Calculated properties

compound  symmetry  system  functional  remark  result  measured
monoclinic CsHgBrCl2  P2_1/m  -  DFT-r2SCAN  -  largest normal-mode wavenumber at the simulation cell's Brillouin-zone center 263.7 cm-1  -
tetragonal FeCo2GaC  P4/mmm  -  DFT-PBEsol  -  mean density of states in a window of roughly ±0.4 eV centred on E_F 0.888 states/eV per atom; spin polarization around the Fermi energy -17.54 %; largest normal-mode wavenumber at the simulation cell's Brillouin-zone center 816.8 cm-1; largest atomic spin magnetic moment 0.411 μB  -
Ti2Au2CuZnAl2  P-4m2  on the lattice of Sc2Au2CuZnAl2  DFT-HSE06  -  theoretical energy gap 0.00 eV  -
Li6PN  P-3m1  2 + 2 superlattice  DFT (LDA)  -  m_h* (harmonic average over directions) 0.603 m_0  -
WC-type NbN  P-6m2  -  rev-vdW-DF2  -  theoretical energy gap 0.00 eV  NbN (Fm-3m): band gap 0 eV (a metal, no gap)
monoclinic LaSe2  C2/m  -  DFT-r2SCAN  -  formation energy from the elements -1.95 eV/atom  -
FeSi-type PdAl  -  -1% biaxial strain in the (001) plane  DFT-PBEsol  -  lowest Γ-point phonon frequency excluding acoustic modes (imaginary reported as negative) 128.3 cm-1  -
monoclinic KTlCu4Nb2S8  Pm  -2% biaxial strain in the (100) plane  DFT-PBEsol  without LO-TO splitting  highest phonon wavenumber at q = 0 (without LO–TO splitting) 449 cm-1  -
trigonal Ta3VN2  P3m1  -  DFT-r2SCAN  -  phonon-induced electrical resistivity parallel to the basal plane at 300 K 28.14 uOhm cm; ρ_ph(300 K) along c 20.62 uOhm cm; electron-phonon coupling strength λ 0.597; electron MFP at 300 K 4.466 nm  -
tetragonal ScInN2  P-4m2  -1.5% uniaxial strain along [001]  DFT-PBEsol  -  cell volume per atom 14.7 Å³/atom  -
hexagonal V4SiC2S  P-6m2  -  PET-OMat-S (machine-learned potential)  -  formation energy from the elements -0.66 eV/atom  -
tetragonal BeGaAlSe4  I-4  -0.8% biaxial strain in the (001) plane  WC  -  theoretical energy gap 1.77 eV  -
tetragonal CsRbAg2S2  P4mm  -  vdW-DF2  -  second-order elastic constant C33 31.36 GPa; second-order elastic constant C44 7.45 GPa; VRH Poisson's ratio 0.344; longitudinal sound velocity v_l (polycrystalline) 2.724 km/s; v_t (polycrystal) 1.327 km/s; Θ_D (elastic) 142.9 K  -
tetragonal Li4Co  I4/m  -  BEEF-vdW  -  cell volume per atom 15.2 Å³/atom  -
tetragonal Mg2SnSiN4  I-42m  -  DFT-r2SCAN  -  cell volume per atom 12.1 Å³/atom  -
zincblende MgS  -  -  SCAN+rVV10  -  cell volume per atom 22.3 Å³/atom  MgS (Fm-3m): volume 17.61 Å³/atom (diffraction)
trigonal SrPbSO6  P312  -  BEEF-vdW  -  cell volume per atom 14.1 Å³/atom  -
orthorhombic Sr2PdPtGe6  Amm2  -  DFT-HSE06  -  mean density of states in a window of roughly ±0.2 eV centred on E_F 0.309 states/eV per atom  -
orthorhombic Rb2VI3F  Immm  -  DFT-PBEsol  -  mean density of states in a window of roughly ±0.2 eV centred on E_F 0.397 states/eV per atom; spin polarization around the Fermi energy 100 %; largest atomic spin magnetic moment 2.313 μB  -
Cu2CdSiSeTe3  Cm  -2% uniaxial strain along [100]  r2SCAN+SOC  -  theoretical smallest direct gap 0.599 eV  -
YRhNiIn  Imm2  -  DFT-r2SCAN  -  cell volume per atom 17.6 Å³/atom  -
cubic Au4Pb4Bi3Sb  P-43m  -  SCAN  doubtful: it includes the strain energy of another functional's geometry  ΔE_mix vs. F-43m AuPbSb and F-43m AuPbBi -2.412 meV/atom  -
orthorhombic Mo3Al5  Fmm2  -  DFT-PBEsol  doubtful: it relaxed to a cell whose proportions differ from the given one's by over 8%; without LO-TO splitting  highest phonon wavenumber at q = 0 (without LO–TO splitting) 358 cm-1  -
AlPO4  P21  -  DFT-HSE06  -  theoretical smallest direct gap 7.362 eV  -
SrLaIr  Cmcm  -  HSEsol  -  cell volume per atom 32.1 Å³/atom  -
tetragonal RuCu8  I4/mmm  -  r2SCAN+rVV10  -  mean density of states in a window of roughly ±0.2 eV centred on E_F 0.636 states/eV per atom  -
monoclinic K2AuCuTe2  C2/m  -  r2SCAN+D4  doubtful: it includes the strain energy of another functional's geometry  formation energy from the elements -0.68 eV/atom  -
CdI2-type HfS2  -  +1.5% biaxial strain in the (0001) plane  B3PW91  -  theoretical energy gap 2.43 eV  HfS2 (P-3m1): band gap 1.96 eV (n-type)
Ti2V3S4Se6  P3m1  on the lattice of Ti2Sn3S4Se6  r2SCAN+rVV10  -  net magnetic moment μ 0.21 μB/atom  -
tetragonal YTaO4  I4_1/amd  -  DFT-r2SCAN  -  formation energy from the elements -3.46 eV/atom  YTaO4 (M' monoclinic, P2/c): formation enthalpy -2067 kJ/mol (powder, 298 K, oxide melt solution calorimetry with literature oxide enthalpies)
tetragonal In6As5Sb  P-4m2  -  PET-OMat-S (machine-learned potential)  -  second-order elastic constant C44 31.60 GPa; VRH Poisson's ratio 0.282; theoretical Vickers hardness (H_v, empirical model) 3.562 GPa; longitudinal sound velocity v_l (polycrystalline) 3.815 km/s; v_t (polycrystal) 2.103 km/s; Θ_D (elastic) 222.7 K  -
tetragonal La2MgZnN  P4/mmm  -  PET-OMat-S (machine-learned potential)  -  second-order elastic constant C44 44.21 GPa; largest normal-mode wavenumber at the simulation cell's Brillouin-zone center 499.9 cm-1; VRH Poisson's ratio 0.249; longitudinal sound velocity v_l (polycrystalline) 4.498 km/s; v_t (polycrystal) 2.602 km/s; Θ_D (elastic) 303.2 K  -